RbMgIrCl6 in No. 149 was studied in HSE06, where its theoretical min. direct gap equals 3.935 eV and its median energy of optical excitations equals 10.74 eV.
CaSbS3 in No. 148 was studied in rev-vdW-DF2, where its theoretical min. direct gap equals 1.564 eV.
ThZrTiO6 in No. 8 was studied in HSE06, where its theoretical min. direct gap equals 5.123 eV and its directionally averaged hole effective mass (harmonic mean) equals 1.508 mₑ.
Within HSE06, Rb2SeBr6 in Fm-3m (on the lattice of Rb2SeCl6) is found to have a theoretical min. direct gap of 2.688 eV, a directionally averaged hole effective mass (harmonic mean) of 1.284 mₑ, a G_Hill of 12.04 GPa, an E_Hill of 31.53 GPa, a c11 of 38.09 GPa and a c12 of 22.20 GPa.
Within TM, orthorhombic zinc germanium dinitride (+1.5% uniaxial strain along [100]) is found to have a theoretical min. direct gap of 1.841 eV. As measured, unstrained ZnGeN2 (beta-NaFeO2-type orthorhombic, Pna21) has a band gap of 3.4 eV (powder, UV-vis diffuse reflectance).
Within HSEsol, Hf2Te3OCl4 in Cm is found to have a theoretical min. direct gap of 1.919 eV.
Within r2SCAN, K3MgZn2As3O12 in C2 is found to have a theoretical min. direct gap of 3.942 eV.
Bi2Sb2SeTe5 in No. 8 was studied in HSE06@PBE, where its theoretical min. direct gap equals 0.593 eV.
AuGaGeSe4 in I-4 was studied in LDA, where its theoretical min. direct gap equals 0.487 eV.
Within PBE0, BaCuSeF in No. 129 is found to have a theoretical min. direct gap of 3.240 eV. In experiments on BaCuSeF (P4/nmm), the band gap is 3.0 eV (298 K, bulk sample, undoped).
Within HSE06, Ag6Ge2O7 in No. 4 (-2% uniaxial strain along [001]) is found to have a theoretical min. direct gap of 1.409 eV, a strain energy E_s of 0.534 meV per atom and a σ_uniaxial (tensile > 0) of -0.546 GPa.
Within HSE06, Zr4Te3Se5 in No. 6 is found to have a theoretical min. direct gap of 0.712 eV.
Within r2SCAN, Pb3ZnSSe3 in Amm2 (at 0.5 GPa) is found to have a theoretical min. direct gap of 0.713 eV.
Kr (krypton) in No. 194 (at 8 GPa) was studied in LDA, where its theoretical min. direct gap equals 7.525 eV. Experiment gives Kr (Fm-3m) at ambient pressure a band gap of 11.59 eV.
Within RS-DDH, Ne (neon) in No. 194 is found to have a theoretical min. direct gap of 21.11 eV. Experiment gives Ne (Fm-3m) a band gap of 21.48 eV.
Ag3AsS4 in Pmn21 was studied in GLLB-SC, where its theoretical min. direct gap equals 1.473 eV.
Within r2SCAN, Li5NI2 in No. 71 is found to have a theoretical min. direct gap of 2.885 eV.
Cs2TeO2F4 in No. 139 (at 4 GPa) was studied in B3PW91, where its theoretical min. direct gap equals 5.596 eV.
Within r²SCAN-L, Hf3TiS4Se4 in No. 164 (remark: doubtful: the gap is so narrow that the bands may be crossed or inverted) is found to have a theoretical min. direct gap of 0.299 eV.
Cs3KRb2Se6 in No. 44 (on the lattice of Cs3KRb2S6) was studied in HSE06, where its theoretical min. direct gap equals 2.581 eV.
Within optB88-vdW, double perovskite barium indium niobate is found to have a theoretical min. direct gap of 3.689 eV.
Within HSE06, Ag2GeS2Te in No. 44 (+4.5% shear strain between [001] and [100]) is found to have a theoretical min. direct gap of 1.071 eV, a strain energy E_s of 3.168 meV per atom and a stress in shear of 0.865 GPa.
Within DD-r²SCANH, PbCdF4 in P4/mmm is found to have a theoretical min. direct gap of 6.811 eV.
Within HSE06, Hg3Zn5S6Te2 in No. 156 is found to have a theoretical min. direct gap of 0.614 eV and a directionally averaged hole effective mass (harmonic mean) of 0.313 mₑ.
Pd2SiS6 in No. 12 was studied in PBEsol, where its theoretical min. direct gap equals 0.787 eV.
wurtzite magnesium sulphide in No. 186 (started as wurtzite) was studied in GW (G₀W₀@PBE), where its theoretical min. direct gap equals 4.926 eV.
Within HSE06, ScGaInAlN4 in No. 6 is found to have a theoretical min. direct gap of 2.889 eV.
AuS2TaO7 in Cmcm was studied in LDA, where its theoretical min. direct gap equals 1.303 eV.
wurtzite-derived beryllium silicon nitride (-1.5% biaxial strain in the (001) plane) was studied in HSE06, where its theoretical min. direct gap equals 6.582 eV, its directionally averaged hole effective mass (harmonic mean) equals 0.911 mₑ, its strain energy E_s equals 7.603 meV per atom and its mean in-plane stress (negative in compression) equals -9.872 GPa.
MoWN4 in No. 187 (+1% biaxial strain in the (11-20) plane) was studied in PBEsol, where its theoretical min. direct gap equals 1.089 eV.
Within HSE06+D3(BJ), IrSeBr in Pmmn (on the lattice of IrSBr) is found to have a theoretical min. direct gap of 0.880 eV.
Within evGW0@r²SCAN, wurtzite ZnSe in P63mc (-2.25% uniaxial strain along [1-100], other dimensions held) is found to have a theoretical min. direct gap of 2.762 eV. As measured, unstrained ZnSe (wurtzite, P63mc) has a band gap of 2.83 eV (300 K).